DFT results

According to PET-MAD-S 1.6 (machine-learned potential), In6NP3As2 [Cm] has a mean atomic volume of 24.6 A^3/atom.

At the MACE-MPA-0 (machine-learned potential) level, MgNi₆As₄ [P-6m2, no. 187] shows a mean atomic volume of 13.6 A^3/atom.

According to N12, Zr₂PtPd [Pmn2₁, no. 31] has a mean atomic volume of 18.6 A^3/atom.

At the SevenNet-0 (machine-learned potential) level, Y₈O₃N [C222, no. 21] shows a mean atomic volume of 20.3 A^3/atom.

According to rev-vdW-DF2, Sn₂S₃ [C2/m, no. 12] has a mean atomic volume of 23.2 A^3/atom. Experiment gives Sn2S3 (Pnma) a volume of 23.28 Å³/atom (diffraction).

According to DFT (PBEsol), Nb12Fe2PdRu [Fm-3] has a mean atomic volume of 16.3 A^3/atom.

At the DFT (PBEsol) level, Ba₂SrMg₃O₆ [C2, no. 5] shows a mean atomic volume of 16.2 A^3/atom.

At the MACE-MPA-0+D3(BJ) (machine-learned potential) level, BiIn₃Se₆ [P2₁/m, no. 11] shows a mean atomic volume of 26.6 A^3/atom.

According to DFT (PBEsol), Nb3Cu [Pm-3n] has a mean atomic volume of 16.1 A^3/atom.

According to r2SCAN meta-GGA, YAg8 [I4/mmm] has a mean atomic volume of 18.6 A^3/atom.

According to r2SCAN meta-GGA, Cd₆S₅Se [Cm, no. 8] has a mean atomic volume of 26.0 A^3/atom.

At the r2SCAN meta-GGA level, ZrRhCuIn [F-43m, no. 216] shows a mean atomic volume of 16.8 A^3/atom.

According to DFT (PBEsol), Y₃CuZnAg [I4/mmm, no. 139] has a mean atomic volume of 21.7 A^3/atom.

At the revTPSS level, InSb₂O₄Cl [P4/mmm, no. 123] shows a mean atomic volume of 15.0 A^3/atom.

According to SevenNet-0 (machine-learned potential), Sn₂SbTeSe₃ [C2, no. 5] has a mean atomic volume of 31.2 A^3/atom.

At the HSE06 hybrid DFT level, CoCu₃Ni [Cm, no. 8] (remark: doubtful: the cell isn't fully relaxed) shows a mean atomic volume of 12.1 A^3/atom.

At the MACE-MPA-0 (machine-learned potential) level, Cr₃C₂ [R-3c, no. 167] shows a mean atomic volume of 9.1 A^3/atom. Experimentally, Cr3C2 (Pnma) has a volume of 9.02 Å³/atom (diffraction).

According to MACE-MPA-0 (machine-learned potential), BaPdCuGa [R3m, no. 160] has a mean atomic volume of 24.1 A^3/atom.

At the r2SCAN meta-GGA level, VMo8 [I4/mmm] shows a mean atomic volume of 15.4 A^3/atom.

At the rev-vdW-DF2 level, MoPt₂Se₅Te [Cm, no. 8] shows a mean atomic volume of 22.9 A^3/atom.

At the DFT (PBEsol) level, Sr3In4Ga2 [C2/m] shows a mean atomic volume of 27.7 A^3/atom.

At the HSE06 hybrid DFT level, NaICl2 [P63/mmc] shows a mean atomic volume of 33.1 A^3/atom.

According to PET-OMat-S (machine-learned potential), YZrCo₂ [P4/mmm, no. 123] has a mean atomic volume of 17.5 A^3/atom.

At the r2SCAN+rVV10 level, FeBi₂F₈ [C2/m, no. 12] shows a mean atomic volume of 14.3 A^3/atom.

At the r2SCAN+rVV10 level, Cs₂SnBr₄I₂ [I4/mmm, no. 139] shows a mean atomic volume of 37.9 A^3/atom.

At the r2SCAN meta-GGA level, Nb₃S₄ [P6₃/m, no. 176] shows a mean atomic volume of 19.4 A^3/atom.

At the rVV10 level, CuV₂F₁₂ [P-1, no. 2] shows a mean atomic volume of 12.6 A^3/atom.

At the r2SCAN meta-GGA level, Pd₅Cd [C2/m, no. 12] shows a mean atomic volume of 15.5 A^3/atom.

At the r2SCAN meta-GGA level, Mg2Co3O8 [C2/m] shows a mean atomic volume of 9.6 A^3/atom.

According to r2SCAN0, Zr₈PdPt₇Sn₂Ge₂Si₄ [Cm, no. 8] has a mean atomic volume of 19.5 A^3/atom.

At the DFT-LDA level, antiperovskite Ba3SnO [Pm-3m] shows a mean atomic volume of 30.5 A^3/atom. In the lab, it shows a volume of 32.34 Å³/atom (diffraction).

According to r2SCAN meta-GGA, MgBiS₂Br [C2/m, no. 12] has a mean atomic volume of 24.1 A^3/atom.